formula, symmetry, observed, method, result
C14H13BrN2OS, "P-1, #2", -, r2SCAN+rVV10, electron effective mass along a direction 5° from [111] 8.8 m0; effective electron mass along a direction 8° from [010] 22 m0
nickel(II) titanate, "P1, #1", "NiTiO3 (R-3): saturation moment per atom 0.446 μB (in a saturating field, 1.5 K, pulsed-field magnetisation)", r2SCAN+U, net magnetization 0.00 μB/atom
RuAcPN, "P4/nmm, #129", -, r²SCAN, plasma energy 3.80 eV; rms electron group velocity at E_F 5.94 ×10⁵ m/s; electrical resistivity times electron MFP 20.6 ×10⁻¹⁶ Ω m²; smallest principal plasma frequency 3.56 eV; Drude plasma energy (maximum over directions) 3.91 eV; product of bulk resistivity and mean free path (ρ_0λ) along the optimal axis 19.0 ×10⁻¹⁶ Ω m²
RhRuY2Ge2, "Pmc21, #26", -, r²SCAN, number of electrons in occupied 4d states per Y atom 2.1; normalized first moment of the occupied Y 4d projected density of states about E_F -2.39 eV; number of electrons in occupied 4d states per Ru atom 7.5; normalized first moment of the occupied Ru 4d projected density of states about E_F -2.16 eV; number of electrons in occupied 4d states per Rh atom 8.4; normalized first moment of the occupied Rh 4d projected density of states about E_F -2.62 eV
MoTlK2F6, "P21/c, #14", -, r2SCAN+U, electric field gradient V_zz at K 1.60 ×10²¹ V/m²; EFG asymmetry parameter η at the K site 0.99; magnitude of the K quadrupole coupling constant 2.33 MHz; frequency of the uppermost K NQR line 1.34 MHz; electric field gradient V_zz at Tl -6.93 ×10²¹ V/m²; EFG asymmetry parameter η at the Tl site 0.34
cadmium metagermanate perovskite, -, -, HSE, "calculated smallest direct band-gap energy E_g,dir 2.94 eV; calculated band-gap energy (incl. SOC) 2.94 eV"
C10H22O4, "P21/c, #14", -, r2SCAN+rVV10 shifted to the HSE06 gap, "E_onset (direct absorption, α = 1/μm) 7.57 eV; calculated absorption onset relative to the band gap 0.13 eV; E_onset (direct absorption, α = 10/μm) 8.90 eV; α_direct at λ = 589 nm 0.00 per μm; ideal solar cell efficiency for a 0.5 μm thick absorber with direct absorption only 0.0 %"
Al3Mn4V, "P4/mmm, #123", -, r²SCAN, bare Drude plasma energy 4.37 eV; minimum unscreened plasma energy over polarizations 2.91 eV; lowest plasmon energy 16.94 eV; solar absorptance of an opaque sample 45 %; visible light transmittance of a 10 nm film 25 %; width of the hyperbolic region 0.00 eV
LuAP perovskite, -, -, r²SCAN, band gap E_g neglecting spin-orbit coupling (r2SCAN) 6.77 eV
BiAuLa, "R-3m, #166", -, r2SCAN+rVV10, calculated bandgap 0.00 eV
CaGaBi2, P4/mmm, -, r2SCAN+rVV10, normalized first moment of the occupied Bi 6p projected density of states about E_F -2.75 eV
Sn2IrSr, "Cmcm, #63", -, r²SCAN, electric field gradient V_zz at Sr -6.99 ×10²¹ V/m²; EFG asymmetry parameter η at the Sr site 0.79; magnitude of the Sr quadrupole coupling constant 51.6 MHz; frequency of the uppermost Sr NQR line 8.14 MHz; electric field gradient V_zz at Sn 14.5 ×10²¹ V/m²; EFG asymmetry parameter η at the Sn site 0.30
Co2VTaGe2, "Pm, #6", -, r²SCAN, heat of formation -0.41 eV per atom
C2H6AlF4N5, "Fdd2, #43", -, r2SCAN+rVV10, minimum N–H interatomic distance 1.01 Å; minimum C–N interatomic distance 1.32 Å; minimum H–F interatomic distance 1.58 Å; minimum Al–F interatomic distance 1.73 Å
VCsBr3, "P63/mmc, #194", -, r2SCAN+U+rVV10, band gap pressure coefficient -27.9 meV/GPa; calculated band gap volume deformation potential 0.55 eV; calculated hydrostatic deformation potential of the lowest direct gap (dE/d ln V) 0.55 eV; fractional change in magnetic moment per fractional change in volume 0.08; inverse volume compressibility 19.6 GPa
Ac2Ni2I, P-6m2, -, r2SCAN+rVV10, average interband contribution to Im(ε) in the 800–2500 nm range 18